ordered Ge0.25Si0.75O2 in P2/m, #10, biaxial ε_∥ = +1%, (001) plane
functional: SevenNet-l3i5 (machine-learned potential)
atomic volume: 8.5 A^3/atom

RuCoNiGe6 in P3m1, #156
functional: SevenNet-l3i5 (machine-learned potential)
atomic volume: 15.7 A^3/atom

WMo2 in P-3m1
functional: LDA
atomic volume: 15.2 A^3/atom

B2 RbCl, biaxial ε_∥ = -2.4%, (110) plane
functional: RPBE
atomic volume: 35.3 A^3/atom
expt.: unstrained RbCl (Fm-3m): volume 35.60 Å³/atom (diffraction)

MgMnF4 in Cmmm
functional: PET-OMat-S (machine-learned potential)
atomic volume: 12.6 A^3/atom

ordered In0.5Ga0.5As in Cm, #8, Cm-ordered, unlike-pair fraction 61%
functional: r²SCAN
atomic volume: 25.6 A^3/atom

TlO4Cl in F-43m
functional: PBE
atomic volume: 19.7 A^3/atom
expt.: volume 18.36 Å³/atom (diffraction)

ordered Ba0.5Ca0.5TiO3 in P4/mmm, #123, +1.6% uniaxial deformation along [110]
functional: PBE
atomic volume: 12.5 A^3/atom

Ag2Se in Pn-3m, #224
functional: r²SCAN
atomic volume: 30.0 A^3/atom
expt.: Ag2Se (P212121): volume 19.80 Å³/atom (diffraction)

ordered Al0.75Sc0.125In0.125N in R-3m, #166
functional: PBE
atomic volume: 9.4 A^3/atom

ordered TiSe0.5Te1.5 in P2_1/m, #11
functional: r2SCAN+D3(BJ)
atomic volume: 26.3 A^3/atom

Sr2GaNbO6 in P4/mmm, #123
functional: PBEsol
atomic volume: 12.4 A^3/atom

AgBiPCl in Pmn2_1, #31, +1.5% uniaxial deformation along [100]
functional: PBE+D3(BJ)
atomic volume: 23.3 A^3/atom

Au
functional: PW91
atomic volume: 18.2 A^3/atom
expt.: volume 16.96 Å³/atom (diffraction)

Ba2MnFeO6 in P4/mmm, #123
functional: PET-OMat-S (machine-learned potential)
atomic volume: 13.0 A^3/atom

Pt, pressurized to 3 GPa
functional: PET-OMat-S (machine-learned potential)
atomic volume: 15.5 A^3/atom
expt.: Pt (Fm-3m) at ambient pressure: volume 15.08 Å³/atom (diffraction)